Computed values

Compound  Symmetry  System  Theory  Remark  Result  measured
ZrTa2C  Cmmm  biaxial ε_∥ = +2%, (001) plane  HSE06  -  density of states within about 0.2 eV of the Fermi level 0.524 states/eV per atom; mean Fermi velocity 4.029 10⁵ m/s; energy relative to the unstrained cell 17.79 meV/atom; mean in-plane stress, positive in tension 8.428 GPa  -
KAg2SbSe4  I-42m  biaxial ε_∥ = -0.5%, (100) plane  HSE06  -  calculated smallest direct gap 1.832 eV; energy relative to the unstrained cell 0.125 meV/atom; mean in-plane stress, positive in tension -0.103 GPa  -
Y2ScInN4  Cmmm  under uniaxial strain of -2% in the [010] direction  RS-DDH  -  calculated band gap 1.55 eV  -
ScNbCo4  F-43m  -1% biaxial strain in the (110) plane  PBEsol  -  volume 12.3 Å³/atom  -
ZrTiNbN3  P3m1  -  HSE06  -  volume 10.6 Å³/atom  -
Hf4Ta2Nb2Si3Ge  C2  -  r2SCAN  -  formation energy -0.71 eV/atom  -
TaAl  P-6m2  -  r2SCAN  -  elastic constant C13 77.88 GPa; elastic constant C33 335.3 GPa; elastic constant C44 107.7 GPa; Poisson's ratio (Hill average) 0.246; longitudinal speed of sound in a polycrystal 5.441 km/s; transverse speed of sound in a polycrystal 3.158 km/s  -
Ba2CdTeO6  R-3  biaxial ε_∥ = +2.4%, (0001) plane  r2SCAN  -  strain normal to the (0001) plane -1.856 %  -
Ba2SnO4  Fddd  -  r2SCAN  -  mean electron effective mass 0.43 m_e  -
CsKZrF6  P312  -  HSEsol  -  calculated smallest direct gap 8.906 eV  -
BaMg2S3  Immm  -  r2SCAN  -  mean electron effective mass 0.45 m_e  -
Sc6IrRuPt4  C2/m  -  r2SCAN  -  calculated band gap 0.00 eV  -
Sr4Sb2O  I4mm  under uniaxial strain of +2% in the [001] direction  WC  -  calculated band gap 0.94 eV  -
Hf2TiAg  P4/mmm  -  HISS  -  volume 19.9 Å³/atom  -
TiZn2Ga  P4/mmm  same cell size and shape as VZn2Ga  vdW-DF2  without LO-TO splitting  highest zone-center phonon frequency 257 cm-1  -
SrCoCu2O4  P4/mmm  -  SevenNet-l3i5 (machine-learned potential)  -  shear modulus (Hill average) 39.04 GPa; Young's modulus (Hill average) 101.7 GPa; elastic constant C11 277.1 GPa; elastic constant C12 128.5 GPa; elastic constant C13 23.99 GPa; elastic constant C33 72.96 GPa  -
chalcopyrite AgAlS2  I-42d  -  r2SCAN  without LO-TO splitting  highest zone-center phonon frequency 443 cm-1  -
Cu4SnSiS6  Cm  -  SevenNet-0+D3(BJ) (machine-learned potential)  -  volume 18.3 Å³/atom  -
Zn2CdHgS3Se  Pm  -  SevenNet-l3i5 (machine-learned potential)  -  formation energy -0.57 eV/atom  -
NbAl  Cmcm  -  r2SCAN  -  density 5.906 g/cm³; mean distance to the nearest neighbour 2.580 Å; lattice constant a 3.441 Å; lattice constant b 10.12 Å; lattice constant c 3.870 Å; mean distance from the Al site to its 2 nearest neighbours 2.483 Å  -
Ru4Ni2AlIn5  I4/mmm  -  WC  -  density of states within about 0.4 eV of the Fermi level 0.745 states/eV per atom  -
VMoIrCu  Pmmm  -  MS-PBEl  -  density of states within about 0.2 eV of the Fermi level 0.602 states/eV per atom; mean Fermi velocity 4.570 10⁵ m/s  -
Sc2RuNi  P4/mmm  -  PBEsol  -  elastic constant C33 229.8 GPa; elastic constant C44 53.97 GPa; Poisson's ratio (Hill average) 0.297; longitudinal speed of sound in a polycrystal 5.756 km/s; transverse speed of sound in a polycrystal 3.091 km/s; elastic Debye temperature 411.6 K  -
Zr2TiC3  I4/mmm  -  HSE06  -  density of states within about 0.2 eV of the Fermi level 0.078 states/eV per atom  -
Nb2Al  I4/mcm  -  PBEsol  -  density of states within about 0.2 eV of the Fermi level 0.686 states/eV per atom; Drude plasma energy (mean over directions) 3.962 eV; Drude plasma energy (in the basal plane) 3.773 eV; Drude plasma energy (along c) 4.317 eV; resistivity times mean free path, ρλ (mean over directions) 12.66 10⁻¹⁶ Ω m²; resistivity times mean free path, ρλ (in the basal plane) 14.19 10⁻¹⁶ Ω m²  -
Ag2ZnGeSe2Te2  C2  -  TASK  -  mean electron effective mass 0.10 m_e  -
MgAl2O4  Imma  -  PET-OMAD-S (machine-learned potential)  -  volume 9.4 Å³/atom  MgAl2O4 (Fd-3m): volume = 9.42 Å³/atom (diffraction)
Ga7PBi6  I-4m2  -  r²SCAN+SOC  -  density of states within about 0.4 eV of the Fermi level 0.111 states/eV per atom  -
Al2PNbO8  Cmmm  -  r2SCAN  -  lowest optical phonon at the zone centre (negative if imaginary) -190.7 cm⁻¹; mean electronic relative permittivity 4.294; long-wavelength refractive index (mean over directions) 2.072  -
V2MnFeRu4  I4/mmm  -  PET-OMat-S (machine-learned potential)  -  volume 13.4 Å³/atom  -
In5P3SO2  Pmm2  -  PBEsol  -  volume 24.3 Å³/atom  -
HfTi3P2  I4mm  -  TM  doubtful: it includes the strain energy of another functional's geometry  formation energy -1.15 eV/atom  -